AM05 gives Zn2SSe [P3m1] a volume of 21.0 Å^3/atom.

DFT-PBEsol gives pyrite-type SiP2 [Pa-3] a volume of 15.4 Å^3/atom. Experimentally, it has a volume of 15.36 Å³/atom (diffraction).